BaSrNiSbO₆ in F4̄3m, under biaxial strain of +2% in the (001) plane; r2SCAN meta-GGA; mean atomic volume: 12.8 Å3/atom
sodium oxide (Na₂O) in R3̄m; r2SCAN meta-GGA; mean atomic volume: 16.4 Å3/atom [experiment: Na2O (Fm-3m): volume = 14.25 Å³/atom (diffraction)]
NbW3Mo in Fmm2, +3% uniaxial strain along [010]; GGA-PBEsol; mean atomic volume: 16.1 Å3/atom
Cu₇Ag₂ in P3̄1m; EAM (force field); mean atomic volume: 13.2 Å3/atom